Calculated properties

InSc<sub>2</sub>BN<sub>4</sub> in Pm, #6 was studied in SOGGA (remark: without LO-TO splitting), where its highest Γ-point phonon frequency equals 1074 cm^-1. AlIn<sub>3</sub>Se<sub>6</sub> in R3, #146 ((0001) plane strained biaxially by +1.5%, remaining dimensions unchanged) was studied in DFT-r2SCAN (remark: without LO-TO splitting), where its highest Γ-point phonon frequency equals 237 cm^-1. Within MACE-MPA-0 (machine-learned potential), CuBa<sub>2</sub>O<sub>3</sub> in Immm, #71 ((001) plane strained biaxially by +1.5%, remaining dimensions unchanged) (remark: without LO-TO splitting) is found to have a highest Γ-point phonon frequency of 437 cm^-1. rutile TiO<sub>2</sub> (at 2.5 GPa) was studied in DFT-PBEsol (remark: without LO-TO splitting), where its highest Γ-point phonon frequency equals 808 cm^-1. As measured, TiO2 (rutile, P42/mnm) at ambient pressure has a highest zone-centre phonon of 826 cm⁻¹ (B2g, highest Raman-active mode). MgLi2SiTe4 in I-42m (-1% uniaxial strain along [100]) was studied in DFT-PBEsol (remark: without LO-TO splitting), where its highest Γ-point phonon frequency equals 382 cm^-1. Within DFT-PBEsol, PbCuRh<sub>2</sub> in Fm-3m, #225 (remark: without LO-TO splitting) is found to have a highest Γ-point phonon frequency of 189 cm^-1. TiZr<sub>2</sub>S<sub>5</sub>Se in Cm, #8 was studied in r2SCAN+rVV10 (remark: without LO-TO splitting), where its highest Γ-point phonon frequency equals 343 cm^-1. Within GFN1-xTB (tight binding), W<sub>2</sub>ZrSSe<sub>5</sub> in Cm, #8 (remark: without LO-TO splitting) is found to have a highest Γ-point phonon frequency of 410 cm^-1. zinc-blende ZnSe in F-43m (at 0.5 GPa) was studied in N12-SX (remark: without LO-TO splitting), where its highest Γ-point phonon frequency equals 212 cm^-1. Measurements on ZnSe (zincblende, F-43m) at ambient pressure find a highest zone-centre phonon of 207 cm⁻¹ (Raman scattering). Within DFT-r2SCAN, InGaNAs in Pm (remark: without LO-TO splitting) is found to have a highest Γ-point phonon frequency of 533 cm^-1. TiSe<sub>2</sub>Br<sub>2</sub> in C2/m, #12 was studied in BEEF-vdW (remark: without LO-TO splitting), where its highest Γ-point phonon frequency equals 331 cm^-1. Within DFT-PBEsol, Sn<sub>2</sub>Cu<sub>5</sub>Au in Amm2, #38 (remark: without LO-TO splitting) is found to have a highest Γ-point phonon frequency of 209 cm^-1. Cu<sub>2</sub>Ca<sub>2</sub>PAs in P-6m2, #187 (+1.6% [1-100] uniaxial strain) was studied in DFT-r2SCAN (remark: without LO-TO splitting), where its highest Γ-point phonon frequency equals 267 cm^-1. Mg<sub>5</sub>SSe<sub>4</sub> in Immm, #71 was studied in PET-OMat-S (machine-learned potential) (remark: without LO-TO splitting), where its highest Γ-point phonon frequency equals 306 cm^-1. Within DFT (LDA), AgSb3O6 in P2/m (remark: without LO-TO splitting) is found to have a highest Γ-point phonon frequency of 605 cm^-1. Within DFT-r2SCAN, CuCoLaCa in Amm2, #38 (remark: without LO-TO splitting) is found to have a highest Γ-point phonon frequency of 189 cm^-1. PtNa<sub>2</sub>I<sub>6</sub> in R-3, #148 (+1.5% [11-20] uniaxial strain) was studied in PET-OMat-S+D3(BJ) (machine-learned potential) (remark: without LO-TO splitting), where its highest Γ-point phonon frequency equals 173 cm^-1. Within WC, Mo<sub>3</sub>Nb in Fm-3m, #225 (remark: without LO-TO splitting) is found to have a highest Γ-point phonon frequency of 247 cm^-1. Within BEEF-vdW, CuAgBa<sub>2</sub> in R3m, #160 (remark: without LO-TO splitting) is found to have a highest Γ-point phonon frequency of 130 cm^-1. Within SevenNet-l3i5 (machine-learned potential), KCs<sub>2</sub>OBr in P4/mmm, #123 (remark: without LO-TO splitting) is found to have a highest Γ-point phonon frequency of 221 cm^-1. Within DFT-PBEsol, AlGa<sub>3</sub>Sb<sub>2</sub>P<sub>2</sub> in Cmm2, #35 (remark: without LO-TO splitting) is found to have a highest Γ-point phonon frequency of 388 cm^-1. Within DFT-r2SCAN, CuAuCs<sub>2</sub>Se<sub>2</sub> in C2/m, #12 (remark: without LO-TO splitting) is found to have a highest Γ-point phonon frequency of 307 cm^-1. Within PET-OMat-S (machine-learned potential), NiRu<sub>5</sub> in P4/mmm, #123 (keeping the Fe<sub>5</sub>Ni lattice) (remark: without LO-TO splitting) is found to have a highest Γ-point phonon frequency of 312 cm^-1. CdZn2In2O6 in R3m (-1.5% biaxial strain in the (11-20) plane) was studied in DFT-PBEsol (remark: without LO-TO splitting), where its highest Γ-point phonon frequency equals 676 cm^-1. Within DFT-PBEsol, Rh<sub>6</sub>IrSc in Fm-3m, #225 (remark: without LO-TO splitting) is found to have a highest Γ-point phonon frequency of 265 cm^-1. Zn<sub>2</sub>Cu<sub>2</sub>Ca<sub>3</sub>P<sub>4</sub> in P-3m1, #164 was studied in DFT-r2SCAN (remark: without LO-TO splitting), where its highest Γ-point phonon frequency equals 322 cm^-1. Within DFT-PBEsol, InScN<sub>2</sub> in R3m, #160 (-0.75% [0001] uniaxial strain) (remark: without LO-TO splitting) is found to have a highest Γ-point phonon frequency of 591 cm^-1. BAl<sub>2</sub>N<sub>3</sub> in Cc, #9 was studied in DFT-PBEsol (remark: without LO-TO splitting), where its highest Γ-point phonon frequency equals 848 cm^-1. Ti3Ga5 in Pmmm was studied in HSE12 (remark: without LO-TO splitting), where its highest Γ-point phonon frequency equals 325 cm^-1. Within DFT-PBEsol, Cu<sub>2</sub>CaAs<sub>2</sub> in P-3m1, #164 (remark: without LO-TO splitting) is found to have a highest Γ-point phonon frequency of 239 cm^-1. Within MACE-MPA-0+D3(BJ) (machine-learned potential), Ca<sub>5</sub>Sr<sub>3</sub>As<sub>4</sub> in C2, #5 (sheared by +2.25% between the [010] and [001] axes) (remark: without LO-TO splitting) is found to have a highest Γ-point phonon frequency of 205 cm^-1. Within DFT-r2SCAN, GaMg<sub>2</sub>La<sub>3</sub> in P-3m1, #164 (keeping the La<sub>3</sub>In<sub>2</sub>Ga lattice) (remark: without LO-TO splitting) is found to have a highest Γ-point phonon frequency of 208 cm^-1.